Calculated properties

Compound  Symmetry  System  Theory  Remark  Result  expt.
BaCdPF  P4/nmm  +1.5% isotropic strain within the (001) plane  PBE  -  average volume per atom 23.4 A^3/atom  -
cubic perovskite CaTiO₃  -  (001)-plane biaxial strain: +2%, cell clamped out of plane  PBE  -  computed band-gap energy 1.83 eV  CaTiO3 (Pnma): band gap 3.4 eV (n-type)
B₂NP  P6̄m2  -  LDA  -  wavenumber of the lowest-lying optical phonon at the Brillouin zone centre (negative if imaginary) -235.1 cm⁻¹  -
ordered W₀.₅Mo₀.₅O₃  P4/mmm  P4/mmm-type order, 33% pairs of dissimilar atoms  PBEsol  -  mass per unit volume 5.694 g cm⁻³; ⟨dNN⟩ 1.897 Å  -
Cs₂SnBrClI₄  I4mm  +3% isotropic strain within the (001) plane  PBEsol  -  strain energy per atom 3.165 meV per atom; average in-plane stress (σxx + σyy)/2 (tensile > 0) 0.394 GPa  -
Ni2Ga2N  P4/mmm  -  PBEsol  -  E_form 0.28 eV atom⁻¹  -
TiSiO4  Cmmm  -  PBE  doubtful  wavenumber of the lowest-lying optical phonon at the Brillouin zone centre (negative if imaginary) 22.56 cm⁻¹; average electronic part of the relative permittivity 5.751; direction-averaged n(0) 2.398  -
PbTiCSn  Pmm2  -  PBE+D3(BJ)  -  distance from Sn to its farthest first-shell neighbor 2.152 Å  -
ordered In₀.₇₅Ga₀.₂₅N  Pm  -  PBEsol  -  smallest separation between any gallium atom and another atom 1.946 Å  -
KNbO3  Pm-3m  -  PBE  -  average volume per atom 13.1 A^3/atom  KNbO3 (P4mm): volume 12.98 Å³/atom (diffraction)
Sn₂ZrPbO₆  Fm3̄m  -  HSE06@PBE  -  computed direct gap Eg,dir 2.858 eV  -
ordered WSe₀.₂₅S₁.₇₅  R3m  -0.5% isotropic strain within the (0001) plane  PBE+D3(BJ)  -  strain energy per atom 0.809 meV per atom; average in-plane stress (σxx + σyy)/2 (tensile > 0) -1.477 GPa  -
YTaO₄  P4̄m2  under 3 GPa pressure  PBEsol  -  ΔV/V0 -1.527 %  -
CuAlPBr  -  sheet  PBE  doubtful  electron work function 4.45 eV  -
GaAlCO  P6₃mc  -  HSE06  -  computed direct gap Eg,dir 1.829 eV  -
BaB₂S₄  Cc  +2.4% isotropic strain within the (100) plane  PBEsol+D3  doubtful  hole effective mass (harmonic mean over directions) 1.359 m₀  -